Calculated properties

* monoclinic KCuMnCl5 (space group C2/c): DFT-HSE06 theoretical least direct gap 1.22 eV
* rhombohedral PbSnTe2 (space group R-3m): DFT-HSE06 theoretical least direct gap 0.66 eV, theoretical band gap with spin-orbit coupling 0.06 eV, theoretical least direct gap with spin-orbit coupling 0.06 eV
* BaF2 (space group P63/mmc): DFT-HSE06 theoretical least direct gap 8.17 eV, theoretical band gap with spin-orbit coupling 7.99 eV [measured: BaF2 (Fm-3m): band gap 10.6 eV (probably a direct gap, at 298 K, by two-photon absorption); BaF2 (fluorite, Fm-3m): smallest direct gap 11.0 eV (single crystal, Γ15-Γ1 interband transition, above exciton peak, reflection spectra)]
* monoclinic K2CaCu6O2(AsO4)4 (space group C2): DFT-HSE06 theoretical least direct gap 3.54 eV
* B2O3 (space group R-3c): DFT-HSE06 theoretical least direct gap 6.85 eV, theoretical band gap with spin-orbit coupling 6.64 eV [measured: B2O3 (α, hexagonal, P3121): band gap 9.0 eV]
* NaBaFeH6 (space group F-43m): DFT-HSE06 theoretical least direct gap 3.18 eV
* triclinic C10H10N8Ni (space group P-1): DFT-HSE06 theoretical least direct gap 3.58 eV
* trigonal RbPaV2O8 (space group P-3m1): DFT-HSE06 theoretical least direct gap 4.78 eV, theoretical band gap with spin-orbit coupling 4.66 eV, theoretical least direct gap with spin-orbit coupling 4.71 eV
* trigonal CdCl2 (space group P-3m1): DFT-HSE06 theoretical least direct gap 5.13 eV, theoretical band gap with spin-orbit coupling 4.98 eV [measured: CdCl2 (R-3m): band gap 6.4 eV (single crystal, near-normal-incidence reflectance)]
* monoclinic C5H14AsNO4 (space group P21): DFT-HSE06 theoretical least direct gap 6.64 eV, theoretical band gap with spin-orbit coupling 6.64 eV
* cubic Nd2Pd2O7 (space group Fd-3m): DFT-HSE06 (remark: 4f levels left out) theoretical least direct gap 2.68 eV
* monoclinic LaY2N3 (space group C2/m): DFT-HSE06 theoretical least direct gap 1.19 eV, theoretical band gap with spin-orbit coupling 1.05 eV